{"compound": "K2CdSe2O6", "space_group": "R-3m", "method": "PBE", "lattice constant a [Å]": 5.797, "lattice constant c [Å]": 19.40, "density [g/cm³]": 3.922, "mean distance to the nearest neighbour [Å]": 1.994, "shortest distance from O to its first shell of neighbours [Å]": 1.729, "longest distance from O to its first shell of neighbours [Å]": 1.729, "lab value": "a = 5.697, c = 18.949 Å (298 K, diffraction)"}
{"compound": "ordered Ge0.75Si0.25", "space_group": "P3m1", "method": "MACE-MPA-0 (machine-learned potential)", "remark": "without LO-TO splitting", "highest zone-center phonon frequency [cm-1]": 330}
{"compound": "Sr3TiMoO7", "space_group": "I4mm", "system": "+0.8% uniaxial strain along [100]", "method": "PET-OMat-S (machine-learned potential)", "volume [Å³/atom]": 13.8}
{"compound": "CdHgSeTe", "space_group": "R3m", "system": "+1% biaxial strain in the (0001) plane", "method": "PET-MAD-S 1.6 (machine-learned potential)", "lowest optical phonon at the zone centre (negative if imaginary) [cm⁻¹]": 25.57}
{"compound": "ordered Sn0.25Ge0.75O2", "space_group": "P2", "system": "[001] axis strained by +2%, remaining dimensions unchanged", "method": "r2SCAN", "calculated band gap [eV]": 2.01}
{"compound": "TiTaGe2Si2", "space_group": "F222", "system": "shear strain of +4.5% between the [010] and [001] directions", "method": "PET-OMat-S (machine-learned potential)", "energy relative to the unstrained cell [meV/atom]": 8.388, "shear stress [GPa]": 3.849}
{"compound": "TlNaNiF4", "space_group": "I4mm", "method": "PBEsol", "lattice constant a [Å]": 3.980, "lattice constant c [Å]": 12.82, "density [g/cm³]": 5.920, "mean distance to the nearest neighbour [Å]": 2.136}
{"compound": "Ti3VO8", "space_group": "C2/m", "system": "+3% [010] uniaxial strain", "method": "WC", "largest spin moment on one atom [μB]": 0.863}
{"compound": "AgNO2", "space_group": "Imm2", "system": "-1.2% [100] uniaxial strain", "method": "LDA", "volume [Å³/atom]": 12.1, "lab value": "unstrained AgNO2 (Imm2): volume = 14.10 Å³/atom (diffraction)"}
{"compound": "ScSb3Se3Te3", "space_group": "Cm", "method": "PBE+D3(BJ)", "calculated band gap [eV]": 0.37}
{"compound": "Cd3Hg3SSe5", "space_group": "P3m1", "method": "optB88-vdW", "formation energy [eV/atom]": -0.39}
{"compound": "Zr4Cr2C3N3", "space_group": "P4mm", "system": "FM state", "method": "SCAN", "remark": "doubtful: the cell isn't fully relaxed", "density of states within about 0.4 eV of the Fermi level [states/eV per atom]": 0.518, "spin polarisation near the Fermi level [%]": 4.47, "largest spin moment on one atom [μB]": 2.675}
{"compound": "MgZn5S3Se3", "space_group": "Pm", "method": "PBEsol", "hole mass (harmonic mean over directions) [m_e]": 0.351}
{"compound": "MgMn7Cr4O16", "space_group": "C2", "method": "PBE+U", "largest spin moment on one atom [μB]": 4.580}
{"compound": "Hf3SSe5", "space_group": "R3", "system": "+0.5% (0001) biaxial strain", "method": "r2SCAN+D3(BJ)", "calculated band gap [eV]": 0.93}
{"compound": "In4Ga4SSe7", "space_group": "P3m1", "system": "+0.75% (0001) biaxial strain", "method": "PBE+D3(BJ)", "hole mass (harmonic mean over directions) [m_e]": 0.171, "energy relative to the unstrained cell [meV/atom]": 0.702, "mean in-plane stress, positive in tension [GPa]": 0.672}
{"compound": "beta-P4S5", "system": "+0.75% [001] uniaxial strain", "method": "PBE0", "calculated smallest direct gap [eV]": 4.098}
{"compound": "FeVO4", "space_group": "Cmmm", "method": "LDA", "formation energy [eV/atom]": -2.23, "lab value": "FeVO4 (P-1): formation enthalpy = -277.72 kcal/mol (298 K)"}
{"compound": "SrHCl", "space_group": "P63/mmc", "method": "PBE", "elastic constant C33 [GPa]": 47.69, "elastic constant C44 [GPa]": 24.07, "Poisson's ratio (Hill average)": 0.220, "longitudinal speed of sound in a polycrystal [km/s]": 4.452, "transverse speed of sound in a polycrystal [km/s]": 2.667, "elastic Debye temperature [K]": 319.5}
{"compound": "In2GaAsSb2", "space_group": "P3m1", "system": "at 4.5 GPa", "method": "HSE06", "calculated smallest direct gap [eV]": 0.243}
{"compound": "MgCdZn2Te4", "space_group": "Cm", "method": "MACE-MPA-0 (machine-learned potential)", "bulk modulus [GPa]": 40}
{"compound": "Sc2Ru3Pd3C2", "space_group": "P-4m2", "method": "PBE", "lowest optical phonon at the zone centre (negative if imaginary) [cm⁻¹]": 67.18}
{"compound": "BaSrIrO4", "space_group": "I4mm", "method": "MACE-MPA-0 (machine-learned potential)", "bulk modulus [GPa]": 113}
{"compound": "Ba2InTaO6", "space_group": "P4/mmm", "method": "PBEsol", "remark": "doubtful", "hole mass (harmonic mean over directions) [m_e]": 0.617}